Task: estimate the PBE+D4 result for Ga2PN [P-4m2] (at 2 GPa).
Answer: volume per atom 15 Å^3/atom

Task: estimate the MACE-MPA-0 (machine-learned potential) result for hexagonal Li₃P.
Answer: volume per atom 15 Å^3/atom
In experiments on Li3P (P63/mmc), the volume is 14.63 Å³/atom (167 K, diffraction).

Q: What does DFT (r2SCAN) give for AuPdSn₈ [C222] (-0.75% (001) biaxial strain)?
A: The longest Pd–X distance (X = first-shell neighbor) is 2.811 angstrom and the strain perpendicular to the (001) plane is 0.558 %.

Q: What does DFT-PBE give for AgGaY₂ [P4/mmm] (pressurized to 3 GPa)?
A: The electronic density of states near the Fermi level (within about 0.2 eV) is 0.664 states/eV per atom and the ⟨vF⟩ is 3.427 10⁵ m/s.

Q: What does HSE06@PBE give for Al₃GaIn₂N₆ [Cm] (+1.5% (001) biaxial strain)?
A: The calculated minimum direct band gap is 2.491 eV.

Task: estimate the DFT (LDA) result for Re₂S₇TeV₂ [P3m1].
Answer: electronic density of states near the Fermi level (within about 0.4 eV) 0.728 states/eV per atom and maximum spin magnetic moment on a single atom 0.021 μB

Q: What does DFT (r2SCAN) give for Ag₂O₂Sr [I4₁/amd]?
A: The volume per atom is 17 Å^3/atom.

Q: What does GFN1-xTB (tight binding) give for MoSe₇TeW₃ [P3m1]?
A: The average electron effective mass is 0.64 m0.